Calculated properties

AlCu [P6/mmm, #191], +2.4% [1-100] uniaxial strain | DFT-HSE06 | V/N 15.3 Å³/atom [expt.: unstrained AlCu (C2/m): volume = 14.03 Å³/atom (diffraction)]
calcium monotelluride [P63/mmc, #194], +0.5% [1-100] uniaxial strain | DFT-PBEsol | V/N 31.7 Å³/atom [expt.: unstrained CaTe (Fm-3m): volume = 31.93 Å³/atom (diffraction)]
TiAs [P-6m2], -3% biaxial strain in the (0001) plane | DFT-HSE06 | magnetic moment per atom 0.45 μB per atom
Cd5S2SeTe2 [R3m] | r2SCAN+D3(BJ)-ATM | V/N 29.4 Å³/atom
TiPdAl [P63/mmc, #194], +2% biaxial strain parallel to (0001) | DFT-PBEsol (remark: without LO-TO splitting) | highest Γ-point phonon frequency 284 cm^-1
ordered In0.5Al0.5N [R3m, #160] | DFT-HSE06 | V/N 12.9 Å³/atom
strontium molybdenum trioxide [C2/m, #12] | DFT-HSE06 (remark: doubtful) | calculated E_gap 0.00 eV
LaCdO2Br [I4mm, #107] | SG4 (remark: doubtful) | direction-averaged optical dielectric constant 4.517 | isotropically averaged refractive index n(λ → ∞) 2.125
LaLiOSe [P4/nmm, #129] | r2SCAN+D3(BJ) | frequency of the lowest Γ-point optical mode (negative values denote imaginary frequencies) 74.49 cm^-1 | direction-averaged optical dielectric constant 5.120 | isotropically averaged refractive index n(λ → ∞) 2.263 | double refraction (n_e − n_o) -0.073
Pb5CdSe6 [C2/m, #12] | DFT (LDA) (remark: doubtful) | electron band mass 0.17 m₀
germanium(II) selenide [R-3m, #166] | HSEsol | calculated smallest direct gap 0.356 eV [expt.: GeSe (Pnma): smallest direct gap = 1.15 eV (single crystal, room-temperature absorption)]
LaInS2 [Amm2, #38] | mBEEF | V/N 24.0 Å³/atom
Li2TlAsCl6 [R-3, #148] | DFT-r2SCAN (remark: without LO-TO splitting) | highest Γ-point phonon frequency 318 cm^-1
ZrZn [Pnma, #62] | DFT-r2SCAN | near-Fermi-level density of states (DOS, window half-width ≈ 0.2 eV) 0.573 states/eV per atom
Sr3Zn2O5 [Immm, #71] | DFT-HSE06 | calculated E_gap 1.55 eV
SnNi3Ge2 [P6/mmm, #191] | DFT-HSE06 | formation energy per atom -0.27 eV per atom
Hg7S2Se2Te3 [C2/m, #12] | DFT-r2SCAN | near-Fermi-level density of states (DOS, window half-width ≈ 0.4 eV) 0.395 states/eV per atom
ordered In0.2Ga0.8P0.6Sb0.4 [R3m, #160], -1.5% biaxial strain parallel to (0001) | DFT-HSE06 | calculated smallest direct gap 0.207 eV | strain energy per atom 5.337 meV atom⁻¹ | average in-plane stress (tensile positive) -2.361 GPa
Cd2Zn2STe2Se [Pm] | DFT-r2SCAN | lattice parameter a 7.444 Å | unit-cell parameter b 4.274 Å | unit cell dimension c 7.445 Å | ρ_calc 5.399 g/cm³ | average nearest-neighbour interatomic distance 2.520 Å | lattice angle β of the conventional cell 110.4 deg
PdZnSb2 [P-3m1, #164] | DFT-HSE06 | calculated E_gap 0.00 eV
Cd2InSbO6 [R3, #146] | PET-OMat-S (machine-learned potential) | V/N 13.1 Å³/atom
ordered Ga2CS0.5Se0.5 [I-4, #82] | DFT-HSE06 | calculated smallest direct gap 2.247 eV | hole eff. mass (directional harmonic avg.) 0.315 m₀
CsTlCu2Br3Cl [P1], +2.4% biaxial strain in the (001) plane, other dimensions held | DFT-HSE06 | calculated smallest direct gap 3.964 eV
NaAgF2 [P21/m], +1% uniaxial strain along [100] | DFT-r2SCAN | frequency of the lowest Γ-point optical mode (negative values denote imaginary frequencies) 66.73 cm^-1 | direction-averaged optical dielectric constant 2.845 | isotropically averaged refractive index n(λ → ∞) 1.687
In7As6Sb [R3m, #160] | PET-OMAD-S+D3(BJ) (machine-learned potential) | G_H 23.72 GPa | Hill Young's modulus E_H 62.44 GPa | elastic stiffness coefficient c11 93.40 GPa | elastic stiffness coefficient c12 40.19 GPa | elastic stiffness coefficient c13 35.29 GPa | elastic stiffness coefficient c33 102.0 GPa
GeAs2STe3 [R3m] | r2SCAN+rVV10 | formation energy per atom -0.05 eV per atom
V5Si [Cmmm], at 1.5 GPa | DFT-PBEsol | frequency of the lowest Γ-point optical mode (negative values denote imaginary frequencies) 138.3 cm^-1
CaCdCu4O6 [Pmm2, #25], -3% biaxial strain parallel to (100) | DFT (LDA) | calculated E_gap 0.00 eV
CaTaIr [P4/nmm, #129], in the unit cell of CaHfIr | DFT-PBEsol | ρ(300 K) 15.7 μΩ·cm
ordered Ga0.25Al0.75N [P-4m2, #115], -3.6% biaxial strain parallel to (001) | PET-OMAD-S+D3(BJ) (machine-learned potential) | V/N 10.2 Å³/atom
Pd3PtAg2S6 [P-3m1, #164], under 16 GPa pressure | PET-OMat-S (machine-learned potential) (remark: without LO-TO splitting) | highest Γ-point phonon frequency 376 cm^-1
BaRaTe6 [P-4, #81] | PET-MAD-S 1.6 (machine-learned potential) | G_H 14.99 GPa | Hill Young's modulus E_H 37.35 GPa | highest Γ-point phonon frequency of the simulation cell 156.6 cm^-1 | RaTe3–BaTe3 mixing energy (P-421m endmembers as reference) -3.944 meV atom⁻¹ | Hill-averaged Poisson ratio 0.246 | longitudinal wave velocity of the polycrystalline aggregate 2.664 km/s